Simulation summary

| Formula | Space group | measured | Functional | Calculated band-gap energy [eV] |
|---|---|---|---|---|
| monoclinic Na4CdFe2SnO8 | No. 12 | - | HSE06 hybrid DFT | 3.2 |
| cubic Mn7SnO12 | No. 205 | - | r2SCAN+U | 0.0 |
| orthorhombic MoGeBi | No. 40 | - | r2SCAN+rVV10 | 0.0 |
| monoclinic Zn2HfGeO6 | No. 14 | - | r2SCAN meta-GGA | 3.2 |
| PtZr2O6 | P42/mnm | - | HSE06 hybrid DFT | 2.6 |
| tetragonal Cu3O4 | No. 88 | - | r2SCAN meta-GGA | 0.2 |
| TlAgHg2Si2O2F12 | P1 | - | r2SCAN meta-GGA | 0.6 |
| tetragonal La2AgO4 | No. 139 | - | HSE06 hybrid DFT | 0.0 |
| trigonal Ge3Se4 | No. 164 | - | r2SCAN+rVV10 | 0.0 |
| monoclinic K3Na2SiP3 | No. 14 | - | r2SCAN meta-GGA | 1.6 |
| monoclinic Bi2Se3 | No. 12 | Bi2Se3 (trigonal layered, R-3m): band gap 0.2 eV (optical measurement) | G0W0 with spin-orbit coupling | 0.7 |
| CmSeI | Pmmn | - | HSE06 hybrid DFT | 3.1 |
| rhombohedral Tl7InO12 | No. 148 | - | HSE06 hybrid DFT | 0.5 |
| trigonal YVCo3 | No. 164 | - | r2SCAN meta-GGA | 0.0 |
| tetragonal LiZnBeAlO4 | No. 82 | - | r2SCAN+rVV10 | 4.4 |
| orthorhombic Cr3OsO6F2 | No. 71 | - | HSE06 hybrid DFT | 1.3 |
| ZrPd2 | I4/mmm | - | r2SCAN meta-GGA | 0.0 |
| triclinic Sc(AsF6)F2 | No. 2 | - | r2SCAN meta-GGA | 6.3 |
| Cr14Ni3Al4B14 | Cmmm | - | HSE06 hybrid DFT | 0.0 |
| triclinic (Te4)(S2O6) | No. 2 | - | r2SCAN+rVV10 | 0.0 |
| YCoTiI7 | C2/m | - | r2SCAN+U+rVV10 | 1.3 |
| tetragonal WCuSi2 | No. 129 | - | r2SCAN meta-GGA | 0.0 |
| hexagonal BaAg4O3 | No. 188 | - | r2SCAN meta-GGA | 1.1 |
| Sr3IrO5 | C2/c | - | HSE06 hybrid DFT | 1.5 |